DFT results

## PbFCl-type SrFBr
PET-OMAD-S (machine-learned potential) results
remark: without LO-TO splitting
highest zone-center phonon frequency: 282 cm⁻¹

## trigonal Ta3WC2 in P3m1
DFT (PBEsol) results
remark: without LO-TO splitting
highest zone-center phonon frequency: 677 cm⁻¹

## hcp zinc
DFT (PBEsol) results
remark: doubtful; without LO-TO splitting
highest zone-center phonon frequency: 136 cm⁻¹
lab value: highest zone-centre phonon = 4.57 THz (hcp, 80 K, Γ3+ mode)

## rhombohedral ScCuO2, under biaxial strain of +3% in the (10-10) plane
DFT (PBEsol) results
remark: without LO-TO splitting
highest zone-center phonon frequency: 638 cm⁻¹

## TiNbMoC2 in R3m
DFT (PBEsol) results
remark: without LO-TO splitting
highest zone-center phonon frequency: 641 cm⁻¹

## trigonal CdZnSSe in P3m1
DFT (PBEsol) results
remark: without LO-TO splitting
highest zone-center phonon frequency: 298 cm⁻¹

## hcp hafnium, +1.5% [0001]/[11-20] shear strain
r2SCAN meta-GGA results
remark: without LO-TO splitting
highest zone-center phonon frequency: 96 cm⁻¹

## tetragonal yttrium tantalate in I41/amd
DFT (PBE) results
remark: without LO-TO splitting
highest zone-center phonon frequency: 903 cm⁻¹
lab value: YTaO4 (M fergusonite (monoclinic)): highest zone-centre phonon = 825 cm⁻¹ (Raman-active modes only, Raman spectroscopy)

## tetragonal InYAl2N4 in I-4
PET-MAD-S 1.6 (machine-learned potential) results
remark: without LO-TO splitting
highest zone-center phonon frequency: 703 cm⁻¹

## tetragonal Ti2HfC3 in I4/mmm
PET-OMAD-S (machine-learned potential) results
remark: without LO-TO splitting
highest zone-center phonon frequency: 681 cm⁻¹

## 2H-aluminum nitride
DFT (PBEsol) results
remark: without LO-TO splitting
highest zone-center phonon frequency: 714 cm⁻¹
lab value: AlN (F-43m): highest zone-centre phonon = 646 cm⁻¹ (film, infrared spectroscopic ellipsometry)

## trigonal TaNbGe in P3m1
r2SCAN meta-GGA results
remark: without LO-TO splitting
highest zone-center phonon frequency: 279 cm⁻¹

## anatase TiO2 in I41/amd, at 4.5 GPa
DFT (PBEsol) results
remark: without LO-TO splitting
highest zone-center phonon frequency: 638 cm⁻¹
lab value: TiO2 (anatase, I41/amd) at ambient pressure: highest zone-centre phonon = 639 cm⁻¹ (powder, Raman)

## trigonal CdBeSSe in P3m1
PET-OMAD-S (machine-learned potential) results
remark: without LO-TO splitting
highest zone-center phonon frequency: 516 cm⁻¹

## Ti in P6/mmm, -1.5% biaxial strain in the (0001) plane
DFT (PBEsol) results
remark: without LO-TO splitting
highest zone-center phonon frequency: 227 cm⁻¹

## rock-salt zirconium carbide, at 6 gigapascals
MACE-MPA-0 (machine-learned potential) results
remark: without LO-TO splitting
highest zone-center phonon frequency: 378 cm⁻¹
lab value: ZrC (Fm-3m) at ambient pressure: zone-centre TO phonon = 13 THz (zone-centre optical mode, TO and LO not distinguished)

## wurtzite ZnTe in P63mc, +1.6% uniaxial strain along [0001]
DFT (PBEsol) results
remark: without LO-TO splitting
highest zone-center phonon frequency: 183 cm⁻¹
lab value: unstrained ZnTe (zinc blende, F-43m): highest zone-centre phonon = 177 cm⁻¹ (single crystal, 300 K, off-resonance Raman)

## α-scandium
DFT (PBE) results
remark: without LO-TO splitting
highest zone-center phonon frequency: 230 cm⁻¹
lab value: highest zone-centre phonon = 230.5 cm⁻¹ (inelastic neutron scattering)

## cubic TiWMoNi in F-43m
PET-OMat-S (machine-learned potential) results
remark: without LO-TO splitting
highest zone-center phonon frequency: 248 cm⁻¹

## cubic La3YN in Pm-3m
r2SCAN meta-GGA results
remark: without LO-TO splitting
highest zone-center phonon frequency: 202 cm⁻¹

## vacancy-ordered double perovskite Rb2SnCl6 in Fm-3m
DFT (PBEsol) results
remark: without LO-TO splitting
highest zone-center phonon frequency: 299 cm⁻¹
lab value: highest zone-centre phonon = 318 cm⁻¹ (at room temperature, by Raman spectroscopy, on small crystals)

## Cd3ZnS4 in P-4m2
DFT (PBEsol) results
remark: without LO-TO splitting
highest zone-center phonon frequency: 303 cm⁻¹

## LiPN2 in I-42d, at 10 GPa
DFT (PBEsol) results
remark: without LO-TO splitting
highest zone-center phonon frequency: 1068 cm⁻¹

## hexagonal osmium in P63/mmc
PBE+rVV10L results
remark: without LO-TO splitting
highest zone-center phonon frequency: 216 cm⁻¹